First-principles data

Crystal; Symmetry; System; measured; Theory; Result
MgHgS2; R3m, #160; -; -; PBEsol0; calculated E_g^dir 2.274 eV
BaIn2O4; I4_1/amd, #141; -; BaIn2O4 (monoclinic, P21/c): band gap 2.8 eV (powder, diffuse reflectance); HISS+SOC; "calculated E_g^dir 4.122 eV; directional harmonic mean hole mass ⟨1/m_h*⟩⁻¹ 2.150 m0; Hill shear modulus 30.35 GPa; Young's modulus E in the Hill approximation 84.66 GPa; ν (Hill average) 0.395; longitudinal wave velocity of the polycrystalline aggregate 5.177 km/s"
zinc silicon nitride (ZnSiN2); R-3m, #166; under uniaxial strain of +1.5% in the [0001] direction, other dimensions fixed; -; DFT-HSE06; calculated E_g^dir 4.262 eV
Be2CdZnO4; P3m1, #156; -; -; r2SCAN+D3(BJ)-ATM; calculated E_g^dir 0.810 eV
CsMg4PAs2; P4/mmm; +2% biaxial strain in the (100) plane; -; r2SCAN+SOC; calculated E_g^dir 1.706 eV
Ga5P4Sb; I-4m2, #119; in the unit cell of Ga5As4Sb; -; DFT-PBEsol; calculated E_g^dir 0.226 eV
trisodium phosphide (Na3P); P6/mmm, #191; -; -; DFT-PBEsol; calculated E_g^dir 0.260 eV
Rb2PbCd2Se4; C2/m, #12; -; -; DFT (LDA); calculated E_g^dir 1.578 eV
Mg3Hf2TiIr3Ga3; Imm2, #44; -; -; vdW-DF2; calculated E_g^dir 0.737 eV
hexagonal GST147; -; uniaxially strained by +1.6% along [1-100]; -; DFT-HSE06; calculated E_g^dir 0.455 eV
β-beryllium monoxide; -; uniaxially strained by -2% along [110]; unstrained BeO (P63mc): band gap 10.4 eV; DFT-r2SCAN; calculated E_g^dir 8.168 eV
BeCuAgGeS4; I-4, #82; -; -; GW (G0W0@r2SCAN); calculated E_g^dir 1.580 eV